{"compound": "Mo2CsF7", "space_group": "P4/nbm", "method": "r²SCAN", "volume [Å³/atom]": 17.4}
{"compound": "Pt2U4C3", "space_group": "P4/mmm", "method": "GGA-PBE", "volume [Å³/atom]": 16.8}
{"compound": "YPtZn2", "space_group": "Cmcm", "method": "r²SCAN", "volume [Å³/atom]": 18.2}
{"compound": "AuRbTe", "space_group": "Pmma", "method": "r2SCAN+rVV10", "volume [Å³/atom]": 35.6, "observed": "volume = 36.20 Å³/atom (diffraction)"}
{"compound": "Ga2HgO2Se2", "space_group": "P2_1", "method": "r²SCAN", "volume [Å³/atom]": 19.8}
{"compound": "cesium auride", "space_group": "Fm-3m", "method": "GGA-PBE", "volume [Å³/atom]": 51.3, "observed": "CsAu (Pm-3m): volume = 38.60 Å³/atom (293 K, diffraction)"}
{"compound": "InCuBaSeS2", "space_group": "Cmcm", "method": "r2SCAN+rVV10", "volume [Å³/atom]": 23.0}
{"compound": "CrAl2GaO6", "space_group": "R3", "method": "r2SCAN+U", "volume [Å³/atom]": 9.1}
{"compound": "Ni6MoSc", "space_group": "Pmm2", "method": "r²SCAN", "volume [Å³/atom]": 12.0}
{"compound": "TiI3Br", "space_group": "Pc", "method": "r2SCAN+D4", "volume [Å³/atom]": 37.1}
{"compound": "Mn2CoCsO6", "space_group": "C2/m", "method": "r2SCAN+U", "volume [Å³/atom]": 14.9}
{"compound": "BiPd6Fe", "space_group": "Fm-3m", "method": "r²SCAN", "volume [Å³/atom]": 15.8}
{"compound": "LaMn2Si2", "space_group": "I4/mmm", "method": "r²SCAN", "volume [Å³/atom]": 18.5, "observed": "volume = 17.96 Å³/atom (diffraction)"}
{"compound": "AlPd2Si", "space_group": "P2_1", "method": "r²SCAN", "volume [Å³/atom]": 14.1}
{"compound": "LuCsCl4", "space_group": "I4_1/a", "method": "GGA-PBE", "volume [Å³/atom]": 39.0}
{"compound": "Sn2NaP2", "space_group": "R-3m", "method": "r²SCAN", "volume [Å³/atom]": 24.1}
{"compound": "Tl13Mn2Li2O3", "space_group": "C2/m", "method": "r²SCAN", "volume [Å³/atom]": 22.8}
{"compound": "La(CN2)F", "space_group": "P21/m", "method": "r²SCAN", "volume [Å³/atom]": 13.5}
{"compound": "AlCoCe", "space_group": "C2/m", "method": "r²SCAN", "volume [Å³/atom]": 18.4}
{"compound": "In8RhY2", "space_group": "P4/mmm", "method": "r²SCAN", "volume [Å³/atom]": 23.4}
{"compound": "SbO2F", "space_group": "C2/m", "method": "r2SCAN+rVV10", "volume [Å³/atom]": 12.7}
{"compound": "RhMg2", "space_group": "I4/mmm", "method": "GGA-PBE", "volume [Å³/atom]": 17.3}
{"compound": "SrLu2O4", "space_group": "Fd-3m", "method": "HSE06", "volume [Å³/atom]": 15.9}
{"compound": "Co8Ce3P6", "space_group": "Cmmm", "method": "r²SCAN", "volume [Å³/atom]": 14.1}
{"compound": "HfAl2S4", "space_group": "P3m1", "method": "r2SCAN+rVV10", "volume [Å³/atom]": 22.3}
{"compound": "Gd2Ge2WSiO12", "space_group": "C2", "method": "r2SCAN+U", "volume [Å³/atom]": 11.7}
{"compound": "Pt3FeZr5", "space_group": "P6_3/mcm", "method": "r²SCAN", "volume [Å³/atom]": 18.7}
{"compound": "CoFeVO4", "space_group": "Imma", "method": "r2SCAN+U", "volume [Å³/atom]": 10.6}
{"compound": "NiRbF4", "space_group": "P4/mmm", "method": "r2SCAN+U", "volume [Å³/atom]": 14.6}
{"compound": "Ti3Bi2La2O12", "space_group": "I4/mmm", "method": "r²SCAN", "volume [Å³/atom]": 12.7}
{"compound": "Ga2Rh4RuAs", "space_group": "Pbam", "method": "r²SCAN", "volume [Å³/atom]": 13.8}
{"compound": "UNSe", "space_group": "Cmce", "method": "r²SCAN", "volume [Å³/atom]": 18.4}